First-principles data

titanium digermanide (P6222) | r2SCAN meta-GGA | average volume per atom 15.8 A^3/atom [experiment: TiGe2 (Fddd): volume = 15.97 Å³/atom (diffraction)]
sphalerite-type cadmium(II) selenide, biaxial ε_∥ = +2%, (110) plane | GGA-PBEsol | average volume per atom 28.8 A^3/atom [experiment: unstrained CdSe (P63mc): volume = 28.05 Å³/atom (diffraction)]
InSbSeTe2 (C2/m) | PET-MAD-S 1.6+D3(BJ) (machine-learned potential) | average volume per atom 29.9 A^3/atom
PdNi2Ga (P4/mmm) | MACE-MPA-0 (machine-learned potential) | average volume per atom 12.7 A^3/atom
ordered Cd0.5Hg0.5S (Cm) | N12 | average volume per atom 25.3 A^3/atom
TiIr (Cmmm), biaxial ε_∥ = -0.75%, (001) plane | optB86b-vdW | average volume per atom 14.7 A^3/atom [experiment: unstrained TiIr (P4/mmm): volume = 15.21 Å³/atom (diffraction)]
tetragonal copper tetraiodomercurate, uniaxial strain ∥ [001]: +1.5% | MACE-MPA-0+D3(BJ) (machine-learned potential) | average volume per atom 32.3 A^3/atom [experiment: unstrained Cu2HgI4 (I-42m): volume = 32.45 Å³/atom (diffraction)]
Cd2Sn2As2BiSb (C2) | SevenNet-l3i5+D3(BJ) (machine-learned potential) | average volume per atom 31.5 A^3/atom
Ta2O5 (Pmmn), -3% biaxial strain in the (001) plane | r2SCAN+SOC | average volume per atom 13.3 A^3/atom [experiment: unstrained Ta2O5 (Pmmm): volume = 12.73 Å³/atom (diffraction)]
selenious anhydride (Pmc21) | HSE06+D3 | average volume per atom 14.8 A^3/atom [experiment: SeO2 (P42/mbc): volume = 14.58 Å³/atom (139 K, diffraction)]
Fr2CuAgS3O (Cm) | HISS | average volume per atom 34.2 A^3/atom
Fr2BaCl4 (I4/mmm) | MS0 | average volume per atom 45.3 A^3/atom
Cd2Sn2As3Sb (C2) | HSE06 hybrid DFT | average volume per atom 29.8 A^3/atom
TaCo2Cu (Immm) | GGA-PBEsol | average volume per atom 12.0 A^3/atom
InGa2BAs3P (Cm) | PET-OMAD-S (machine-learned potential) | average volume per atom 20.8 A^3/atom
B3N2As (I-4m2), uniaxial strain ∥ [001]: -1.2% | GFN1-xTB (tight binding) | average volume per atom 8.2 A^3/atom
Mg2ZnS3 (P-3m1) | GGA-PBEsol | average volume per atom 16.8 A^3/atom
CaCuO2 (P4/mmm), +1% uniaxial strain along [100] | SevenNet-0 (machine-learned potential) | average volume per atom 12.1 A^3/atom
Si3C (R3m), at 5 GPa | SevenNet-l3i5 (machine-learned potential) | average volume per atom 14.2 A^3/atom
S (C2221) | rev-vdW-DF2 | average volume per atom 24.4 A^3/atom [experiment: S (Fddd): volume = 25.32 Å³/atom (diffraction)]
MgIn2Hf3Ir6 (Immm) | GGA-PBEsol | average volume per atom 16.4 A^3/atom
ordered GaSe0.5S0.5 (P1) | HSE06+D3(BJ) | average volume per atom 22.3 A^3/atom
Ta5Hg (P4/mmm) | rev-vdW-DF2 | average volume per atom 18.6 A^3/atom
HfSe2Br2 (P-1) | PET-OMAD-S+D3(BJ) (machine-learned potential) | average volume per atom 24.9 A^3/atom